Calculated properties

[PBEsol+DMFT] ZnMn2CrO6 in No. 146, (0001)-plane biaxial strain: +0.75%: largest lasting moment of a d shell in the paramagnet = 3.760 μB, largest instantaneous moment of a d shell = 3.866 μB
[rVV10] W2ZrS5Te in No. 156: volume = 21.1 Å³/atom
[r2SCAN] AgAu3Sn in No. 15: volume = 18.7 Å³/atom
[r2SCAN] MgMoN2 in P63/mmc, -0.5% uniaxial strain along [11-20]: calculated band gap = 0.89 eV
[HSE06] CuAgMgSiSe2Te2 in No. 5: mean distance from the Mg site to its 4 nearest neighbours = 2.729 Å
[PBEsol] Pd3Au2AgIn2 in No. 160: density of states within about 0.2 eV of the Fermi level = 0.351 states/eV per atom
[optPBE-vdW] chalcopyrite AgAlTe2: calculated band gap = 1.02 eV; vs observed: band gap = 2.27 eV (chalcopyrite, 300 K)
[r2SCAN] Cs2NaNbOBr5 in No. 107 (remark: doubtful: the average over energy may be far from the value at the Fermi level itself, and can even change the other way): density of states within about 0.2 eV of the Fermi level = 0.494 states/eV per atom
[r2SCAN] Mn2Ni5Si in No. 55: lattice constant a = 4.969 Å, lattice constant b = 9.821 Å, lattice constant c = 3.710 Å, density = 7.913 g/cm³, mean distance to the nearest neighbour = 2.420 Å
[v2-sregTM] MnSn2 in No. 140, +2.4% [001] uniaxial strain, lateral dimensions fixed: density of states within about 0.2 eV of the Fermi level = 0.515 states/eV per atom, spin polarisation near the Fermi level = -21.95 %, largest spin moment on one atom = 2.462 μB; vs observed: unstrained MnSn2 (I4/mcm): ordered moment = 2.33 μB (for Mn, neutron diffraction)
[PBEsol] ZrIrCo4 in No. 216, uniaxial [001] strain of +1.5%: energy relative to the unstrained cell = 1.888 meV/atom, uniaxial stress, positive in tension = 3.373 GPa
[HSE06] Cr2NiZn in No. 123: density of states within about 0.4 eV of the Fermi level = 0.432 states/eV per atom, largest spin moment on one atom = 3.229 μB